Computed values

Calculations on a cubic Ga4GeSe4(210) slab in Pa-3, no. 205 with DFT-r2SCAN yield a surface energy of 0.57 J/m2.
With G0W0 from r2SCAN, we obtain for monoclinic Ca3V2O8 in C2/m, no. 12 a complexity factor of the electrons by G0W0 of 1.9, an electron mass by G0W0, in the lightest direction of 1.65 mₑ, an electron mass by G0W0, in the heaviest direction of 2.47 mₑ, an assured complexity factor of the electrons by G0W0 of 1.8 and an assured density-of-states mass of the electrons by G0W0 of 3.15 mₑ.
Calculations on the (10-13) surface of NiCuSi in P63/mmc (no spin) with DFT-r2SCAN yield a work function of 4.81 eV.
With an independent-particle absorption spectrum (r2SCAN, shifted to HSE06's gap), we obtain for triclinic Cs11BaYZr5As12 in P1, no. 1 a photon energy at which absorption reaches 1 per μm of 1.33 eV, a long-wave birefringence by independent particles of 0.580, a spread of the onset of absorption between polarisations of 0.58 eV, a long-wave refractive index by independent particles of 2.54, an electronic permittivity by independent particles of 6.48 and a limiting solar efficiency of a film 100 nm thick of 24.6 %.
Calculations on Zn2SiO4 in I-42d with DFT-r2SCAN yield a formation energy of -2.24 eV/atom. As measured, Zn2SiO4 (R-3) has a formation enthalpy of -1636.7 kJ/mol (298 K).
With DFT-r2SCAN, we obtain for hexagonal Cu3Sn in P63/mmc, no. 194 a density of 9.15 g/cm³, an energy above competing phases of 26 meV/atom, a cohesive energy of 3.71 eV/atom and a states at Fermi level of 0.24 per eV per atom. Measurements on Cu3Sn (phase not stated) find a density of 8.9 g/cm³ (298 K).
Calculations on tetragonal Mg4CuAg3Sb4 in I-4c2, no. 120 with r2SCAN+rVV10 yield a volume of 21.6 Å³/atom.
Calculations on monoclinic ThInSnSb in P21/m, no. 11 with DFT-r2SCAN yield a shear modulus of 35 GPa and a Young's modulus of 90 GPa.
With r2SCAN+U, we obtain for monoclinic V2WO8 in P21/c, no. 14 a formation energy of -2.23 eV/atom.
With DFT-PBEsol, we obtain for monoclinic K2LiAsO4 in P21/c, no. 14 a magnetic moment of 0.00 μB/atom.
With r2SCAN+U, we obtain for Fe4B6O13 in Cc a lowest optical vibration of 72 cm⁻¹.
Calculations on orthorhombic Cs3InSb2 in Immm, no. 71 (temperature: 300) with Boltzmann equation in PET-MAD, on a structure that the potential relaxed and DFT didn't yield a mean lattice thermal conductivity at 300 K by the Boltzmann equation in a learned potential of 0.26 W/(m K), a lattice thermal conductivity in its best direction at 300 K by the Boltzmann equation in a learned potential of 0.30 W/(m K), a lattice thermal conductivity in its worst direction at 300 K by the Boltzmann equation in a learned potential of 0.23 W/(m K), a ratio of the best direction's lattice thermal conductivity to the worst's at 300 K by the Boltzmann equation in a learned potential of 1.27, a mean lattice thermal conductivity with one isotope of each element at 300 K by the Boltzmann equation in a learned potential of 0.26 W/(m K) and a mean width of the phonons, as a share of their frequency, at 300 K by the Boltzmann equation in a learned potential of 5.90 %.
With r2SCANh, we obtain for rhombohedral SrC2O2N2 in R3c, no. 161 a volume of 12.2 Å³/atom. In the lab, it shows a volume of 12.28 Å³/atom (diffraction).
Calculations on cubic ErMn2H6 in F-43m, no. 216 with DFT-r2SCAN (remark: 4f moments left out) yield a largest atomic moment of 4.14 μB, a magnetisation of 0.00 T and a lead of parallel spins over the best other order of -29 meV per magnetic atom.
With DFT-r2SCAN, we obtain for Zr2Se3 in R-3c a density of 5.73 g/cm³, an energy above competing phases of 83 meV/atom, a cohesive energy of 5.30 eV/atom and a states at Fermi level of 0.38 per eV per atom.
With DFT-r2SCAN, we obtain for orthorhombic LiAl3Si6 in Cmmm, no. 65 a bulk modulus of 88 GPa.